crystal & symmetry & functional & remark & cell volume per atom [Å³ per atom] & observed \\
\hline
PdAu3 & No. 12 & PET-MAD-S 1.6 (machine-learned potential) & - & 17.1 & - \\
Y2AgAuTi4O12 & No. 6 & MACE-MPA-0 (machine-learned potential) & - & 12.2 & - \\
ordered Ge0.25Si0.75 & No. 11 & PBE & - & 21.2 & - \\
CuPt-ordered In0.5Al0.5P & - & PBEsol+D3(BJ) & - & 22.6 & - \\
RbBSe3 & P21/c & r2SCAN & - & 27.7 & volume = 26.77 Å³/atom (diffraction) \\
sodium lanthanum oxide & No. 166 & r2SCAN & - & 16.0 & - \\
alpha-tin monoxide & No. 129 & PBE+D3(BJ) & - & 17.3 & volume = 17.48 Å³/atom (diffraction) \\
TiFe & No. 221 & r2SCAN & - & 12.7 & volume = 13.18 Å³/atom (diffraction) \\
ordered Ba0.25Sr0.75ZrO3 & No. 6 & rigid-ion Morse (force field) & doubtful & 14.3 & - \\
ZrSn2S3Se3 & Cm & r2SCAN+D3(BJ) & - & 24.8 & - \\
Ruddlesden-Popper barium orthoplumbate & No. 139 & SevenNet-l3i5 (machine-learned potential) & - & 18.5 & volume = 17.53 Å³/atom (diffraction) \\
alpha-GeTe & R3m & LDA & - & 26.0 & GeTe (Fm-3m): volume = 27.16 Å³/atom (diffraction) \\
CdHgZn3S5 & R3m & PBEsol & - & 21.5 & - \\
ordered PbTe0.5Se0.5 & No. 123 & PW91 & - & 32.6 & - \\
ordered Ga0.5Al0.5As & No. 156 & PET-OMat-S (machine-learned potential) & - & 23.7 & - \\
BeZnCdTe3 & No. 9 & PBEsol & - & 27.6 & - \\
ZrS2 & P21/c & PBEsol & - & 19.9 & - \\
ordered CaBe2As0.5P1.5 & No. 8 & PBE & - & 16.4 & - \\
ordered Hf0.75Ti0.25S2 & No. 164 & rev-vdW-DF2 & - & 20.8 & - \\
ordered MgSe0.5Te0.5 & No. 187 & PBE & - & 23.8 & - \\
ordered LiTa0.5Nb0.5O3 & No. 146 & PW91 & - & 11.5 & - \\
alpha-quartz SiO2 & P3221 & r2SCAN & - & 12.7 & volume = 12.56 Å³/atom (298 K, diffraction) \\
Sb2AsPO8 & Pm & SevenNet-0+D3(BJ) (machine-learned potential) & - & 14.2 & - \\
LaZn3O4 & No. 215 & PBE & - & 14.8 & - \\